rhombohedral NaRhO2 (R-3m, No. 166)
functional: PBE
volume: 13.8 Å³/atom

cubic Ti3AlB (Pm-3m, No. 221)
functional: PET-OMAD-S (machine-learned potential)
volume: 15.2 Å³/atom

ZnCdS2 (P-4m2)
functional: PBEsol
volume: 21.8 Å³/atom

hexagonal Au2InSn (P-6m2, No. 187)
functional: MACE-MPA-0 (machine-learned potential)
volume: 23.5 Å³/atom

rhombohedral magnesium germanium nitride (R-3m, No. 166), biaxially strained by -1.5% in the (0001) plane
functional: PW91
volume: 9.5 Å³/atom

tetragonal ordered PtGe0.5Si0.5 (P4mm, No. 99)
functional: MACE-MPA-0 (machine-learned potential)
volume: 15.3 Å³/atom

fcc elemental rubidium
functional: PET-OMat-S (machine-learned potential)
volume: 91.4 Å³/atom
lab value: Rb (Im-3m): volume 88.23 Å³/atom (77 K, diffraction)

L12 ScPd3 (Pm-3m)
functional: LDA
volume: 14.9 Å³/atom
lab value: volume 15.79 Å³/atom (diffraction)